Simulation summary

formula & symmetry & lab value & method & V/N [Å³/atom] \\
\hline
HfTi2N3 & C2/m & - & PBEsol & 10.1 \\
t-Te & - & volume = 33.94 Å³/atom (diffraction) & LDA & 31.1 \\